Computed values

Crystal	Space group	Case	expt.	Method	Mean atomic volume [Å³ per atom]
EuTiO3	Pm-3m	-1% uniaxial strain along [110]	unstrained EuTiO3 (Pm-3m): volume 11.91 Å³/atom (diffraction)	DFT (PBE)	12.1
Sn4Si3C	P3m1, No. 156	-	-	MS2	24.5
L12 Fe3Pd	-	-	volume 13.91 Å³/atom (diffraction)	DFT (PBE)	12.9
HgZnPI	P3m1, No. 156	-	-	PBE+D3(BJ)	27.3
HfTi3N2	Amm2	+0.5% biaxial strain in the (010) plane	-	DFT (PBEsol)	12.9
Au3Sn	Fm-3m, No. 225	-	-	DFT (PBEsol)	18.7
TiTaSeTe3	P3m1, No. 156	-	-	rev-vdW-DF2	25.9
TiTaVSi6	P2, No. 3	(001) plane strained biaxially by -1%	-	MACE-MPA-0 (machine-learned potential)	13.6
κ-Fe3AlC	Pm-3m	-	-	DFT (PBE)	10.6
SrLaInO4	I4mm	-	-	MACE-MPA-0 (machine-learned potential)	15.6
WMo	Cmmm, No. 65	-	-	DFT (PBE)	16.0
α-Sn	Fd-3m	-	volume 34.19 Å³/atom (diffraction)	MACE-MPA-0 (machine-learned potential)	35.8
ScAlPAs	Pmm2, No. 25	-	-	DFT (PBEsol)	24.1
silica	C2, No. 5	-	SiO2 (P3221): volume 12.56 Å³/atom (diffraction)	DFT (PBEsol)	17.3
MgAl2HfO6	Pmma	Pmma order with 67% unlike pairs	-	MACE-MPA-0 (machine-learned potential)	9.7
CdZnSSe	P3m1, No. 156	-	-	DFT (PBE)	24.8